alpha-Bi2Te3 by r²SCAN+D4 → B0 26 GPa; vs measured: bulk modulus 37.4 GPa (at room temperature)
Ti3SiC2 MAX phase by r²SCAN, Reuss's bound at 300 K → B0 186 GPa; vs measured: bulk modulus 190 GPa
SnMn3 in P6_3/mmc, hexagonal by DFT-PBE → B0 110 GPa; vs measured: bulk modulus 64.5 GPa (hexagonal kagome, antiferromagnetic, single crystal, 300 K, resonant ultrasound spectroscopy)
MAX-phase GaTi2N by DFT-r2SCAN → B0 172 GPa; vs measured: bulk modulus 189 GPa (anvil cell compression)
V6O13 in C2/m, monoclinic by PBEsol, Reuss's bound at 300 K, on the crystal relaxed again in that → B0 168 GPa
Ru3Ba4O10 in Cmce, orthorhombic by HSEsol → B0 118 GPa; vs measured: bulk modulus 113.3 GPa (X-ray diffraction to 5.4 GPa)
skutterudite CoAs3 by HSEsol → B0 137 GPa; vs measured: bulk modulus 101 GPa (skutterudite)
α-Ti in P6_3/mmc, hexagonal by vdW-DF2 → B0 106 GPa; vs measured: bulk modulus 105.1 GPa (isothermal)
cubic SrCl2 by DFT-r2SCAN → B0 38 GPa; vs measured: bulk modulus 32.83 GPa (fluorite, 300 K, isothermal, from single-crystal constants, pulse ultrasonic elastic constants)
zircon-type CrYO4 by RPBE, Reuss's bound, as under hydrostatic pressure → B0 107 GPa; vs measured: bulk modulus 136 GPa (zircon, powder, 300 K, high-pressure XRD)
FeGdO3 perovskite by rev-vdW-DF2, under hydrostatic pressure → B0 174 GPa; vs measured: bulk modulus 182 GPa (FeGdO3-type perovskite, isothermal, from high-pressure compression)
L12 AlNi3 by DFT-HSE06 → B0 182 GPa; vs measured: bulk modulus 179 GPa (from single-crystal elastic moduli)
ZnBaF4 in Cmc2_1, orthorhombic by DFT (LDA) → B0 67 GPa
rock-salt BaS in Fm-3m by PBEsol, Reuss's bound at 300 K, on the crystal relaxed again in that → B0 44 GPa; vs measured: bulk modulus 55.1 GPa (high-pressure X-ray diffraction)
NiO in Fm-3m, cubic by DFT-HSE06 → B0 212 GPa; vs measured: bulk modulus 189 GPa
karrooite (MgTi2O5) in Cmcm by r²SCAN+rVV10 → B0 181 GPa; vs measured: bulk modulus 158 GPa (karrooite (pseudobrookite type), disordered cations, K' fixed at 4, high-pressure X-ray diffraction)
MnCuO2 in C2/m, monoclinic by PBEsol, Reuss's bound at 300 K, on the crystal relaxed again in that → B0 96 GPa; vs measured: bulk modulus 116 GPa (monoclinic distorted delafossite, powder, synchrotron XRD in diamond anvil cell)
pyrite FeS2 by DFT-PBE → B0 157 GPa; vs measured: bulk modulus 147.4 GPa (pyrite, adiabatic)
filled skutterudite Fe4CeP12 by r²SCAN+D4 → B0 174 GPa; vs measured: bulk modulus 162 GPa (filled skutterudite, high-pressure X-ray diffraction)
B2 TiCo in Pm-3m by rev-vdW-DF2 → B0 171 GPa; vs measured: bulk modulus 154 GPa
RhCeAs in Pnma, orthorhombic by DFT-PBEsol → B0 100 GPa; vs measured: bulk modulus 70 GPa (250 K, synchrotron powder XRD in a diamond anvil cell to 2.5 GPa)
eulytite-type Bi4Ge3O12 by r²SCAN0 → B0 58 GPa
clinopyroxene MgCaSi2O6 by r²SCAN+rVV10 → B0 121 GPa; vs measured: bulk modulus 114.6 GPa (diopside, 298 K, adiabatic)
rock-salt LiCl in Fm-3m, cubic by DFT-PBE → B0 32 GPa; vs measured: bulk modulus 29.8 GPa (rocksalt, 293 K)
xenotime TbPO4 by BLYP → B0 127 GPa
KI in Fm-3m by PET-MAD, Reuss's bound at 300 K, on a structure that the potential relaxed and DFT didn't → B0 10 GPa; vs measured: bulk modulus 11.7 GPa
C in Fd-3m by PET-OMAD, Reuss's bound at 300 K, on a structure that the potential relaxed and DFT didn't → B0 407 GPa; vs measured: bulk modulus 442 GPa (diamond, isothermal)
AlLiSi2O6 in C2/c, monoclinic by PBE+D3 → B0 139 GPa; vs measured: bulk modulus 138.3 GPa (low-pressure clinopyroxene C2/c, single crystal, single-crystal X-ray diffraction compression)
AlB2-type TiB2 in P6/mmm, hexagonal by B3LYP → B0 258 GPa; vs measured: bulk modulus 260 GPa (powder, high-pressure X-ray diffraction)
zircon-type VCeO4 by r²SCANh, Reuss's bound, as under hydrostatic pressure → B0 117 GPa; vs measured: bulk modulus 125 GPa (zircon, powder, 300 K, high-pressure synchrotron XRD)
matlockite-type SrClF in P4/nmm, tetragonal by revTPSS → B0 51 GPa; vs measured: bulk modulus 53.7 GPa
Au by vdW-DF-cx → B0 169 GPa; vs measured: bulk modulus 173.2 GPa (300 K)